Simulation summary

CsRb$_{4}$F$_{5}$ (C2/m, No. 12), (010) slab, film thickness 8.0 Å | HSE06 | computed minimum vertical band gap 5.986 eV
LuScNiGa (I4/mmm, No. 139) | PBEsol | density of states within about 0.4 eV of the Fermi energy 0.602 states/eV per atom | energy relative to the composition-weighted average of Sc$_{2}$NiGa and Lu$_{2}$NiGa in their P4/mmm forms 12.50 meV/atom
Ra2TlTaO6 (Fm-3m) | HSE12s | computed electronic band gap 3.99 eV
YSbS$_{3}$ (P2$_{1}$/m, No. 11), (010) slab, film thickness 6.1 Å | r2SCAN | surface energy 0.61 J/m^2
NaYO$_{2}$ (C2/c, No. 15), neutral hydrogen at an interstitial site (H$_{i}$), cell size N$_{atoms}$ = 32 | SOGGA | total spin magnetic moment of the cell 0.999 Bohr magnetons | largest single-site spin moment (m$_{max}$) 0.110 Bohr magnetons
CoPt$_{2}$ (P$\bar{6}$2m, No. 189) | MEAM (force field) | mean atomic volume 14.1 A^3/atom
TaCo$_{2}$Cu (Fm$\bar{3}$m, No. 225), substitutional niobium on the tantalum site (Nb$_{Ta}$), 1 of 8 replaced | MACE-MPA-0 (machine-learned potential) | substitution energy 0.16 eV
Hf$_{2}$Zr$_{2}$Co$_{2}$In$_{5}$ (P2/m, No. 10), neutral cobalt-on-indium antisite defect (Co$_{In}$) (next to 1 Co, 4 Hf, 5 In and 2 Zr), cell size N$_{atoms}$ = 33 | r2SCAN+rVV10 (remark: doubtful: the cells may be in different spin or electronic states, so their differences needn't come from the stated change) | density of states within about 0.4 eV of the Fermi energy 0.520 states/eV per atom
RbNa$_{2}$Au$_{3}$Sb$_{2}$ (R$\bar{3}$m, No. 166) | SOGGA11 | formation energy from the elements -0.30 eV/atom
BaMg$_{2}$AgGe (I4mm, No. 107), substitutional silicon on the germanium site (Si$_{Ge}$), 1 of 5 replaced | LDA (remark: doubtful: it includes the strain energy of another functional's geometry) | substitution energy 0.43 eV
Co$_{2}$PdAu$_{5}$Ni$_{6}$ (C2, No. 5) | PET-OMat-S (machine-learned potential) | formation energy from the elements 0.09 eV/atom
Hf$_{2}$Zn$_{2}$Ga (Cmmm, No. 65), (110) slab, film thickness 4.0 Å | r2SCAN | mean nearest-neighbor separation 2.737 angstrom | film thickness measured between the outermost atomic centers 3.135 angstrom | shortest interatomic contact 2.706 angstrom
Bi$_{4}$Sb$_{2}$SeTe$_{8}$ (Cm, No. 8), sheet, layer count 1 | r2SCAN+D3(BJ) (remark: doubtful) | EA 4.39 eV
NbS$_{2}$ (P$\bar{6}$m2, No. 187) | rVV10 | mean atomic volume 19.8 A^3/atom
Ni$_{3}$GeTe$_{2}$ (P6$_{3}$/mmc, No. 194), sheet, N = 2 layers | HSE06+D3(BJ) | density of states within about 0.2 eV of the Fermi energy 0.383 states/eV per atom
Pt$_{2}$AuGa$_{2}$ (P4/mbm, No. 127) | r2SCAN | density of states within about 0.2 eV of the Fermi energy 0.233 states/eV per atom
Ba$_{2}$Au$_{3}$Zn$_{4}$Sn (C222, No. 21) | PBEsol | density of states within about 0.4 eV of the Fermi energy 0.499 states/eV per atom
MgZr$_{3}$Pt$_{2}$PdIn$_{2}$ (Amm2, No. 38), (010) slab, film thickness 13.1 Å | r2SCAN | mean nearest-neighbor separation 2.711 angstrom | film thickness measured between the outermost atomic centers 11.30 angstrom | shortest interatomic contact 2.601 angstrom
AcCuF$_{6}$ (R$\bar{3}$m, No. 166) | PBEsol | lowest optical phonon frequency at Γ (imaginary shown as negative) -56.22 cm^-1
BaNb$_{2}$O$_{6}$ (Pbam, No. 55) | HSE06 | computed largest E$_{g}$ near the Fermi energy 4.140 eV | computed electronic gap between occupied and empty levels 4.140 eV [measured: BaNb2O6 (C2221): band gap 3.84 eV (powder, diffuse reflectance)]
zinc blende AlP, substitutional vanadium on the aluminum site, 1 of 27 replaced | r2SCAN+D3(BJ) | substitution energy 1.28 eV
CaC$_{2}$N$_{2}$S$_{2}$ (P$\bar{1}$, No. 2), substitutional indium on the calcium site (In$_{Ca}$), 1 of 6 replaced | HSE06 | computed largest E$_{g}$ near the Fermi energy 2.340 eV | computed electronic gap between occupied and empty levels 0.718 eV | total spin magnetic moment of the cell 1 Bohr magnetons | largest single-site spin moment (m$_{max}$) 0.341 Bohr magnetons
Si$_{3}$C (Cmcm, No. 63), (001) slab, film thickness 8.3 Å | MS-PBEl | WF 4.61 eV
ScZrSe (P4/nmm, No. 129), (100) slab, film thickness 11.3 Å | r2SCAN | mean nearest-neighbor separation 2.717 angstrom | film thickness measured between the outermost atomic centers 9.824 angstrom | shortest interatomic contact 2.630 angstrom
LaIrPdGa$_{2}$ (P4/nmm, No. 129), (100) slab, film thickness 8.5 Å | MS0 | WF 3.78 eV
PbTe$_{2}$ (Pnnm, No. 58), (001) slab, film thickness 9.5 Å | r2SCAN | EA 3.77 eV
Be$_{4}$SiC$_{3}$N$_{8}$ (C2, No. 5) | PET-OMAD-S+D3(BJ) (machine-learned potential) | S-wave velocity of the polycrystalline material 8.477 km s⁻¹ | Debye temperature (elastic) 1484 K
Na$_{2}$PdO$_{3}$ (C2/m, No. 12), neutral palladium-site vacancy (V$_{Pd}$), 36 atoms per supercell, pure elements as reference | PBEsol | E$_{f}$ 5.65 eV
Li$_{2}$MnI$_{5}$ (Cm, No. 8), neutral iodine-site vacancy (V$_{I}$) (site 1 of 4), 32 atoms per supercell, pure elements as reference | PBEsol | E$_{f}$ 0.91 eV
V$_{3}$C (Pmmn, No. 59), (100) slab, film thickness 10.4 Å | LDA | WF 4.88 eV
Ta$_{2}$NbCN$_{2}$ (Cm, No. 8), neutral nitrogen-site vacancy (V$_{N}$) (next to 4 Nb and 2 Ta), 36 atoms per supercell, pure elements as reference | PET-OMAD-S (machine-learned potential) | E$_{f}$ 3.88 eV
Nb$_{3}$W$_{2}$Mo$_{4}$ (P$\bar{3}$m1, No. 164) | PBEsol | density of states within about 0.4 eV of the Fermi energy 0.524 states/eV per atom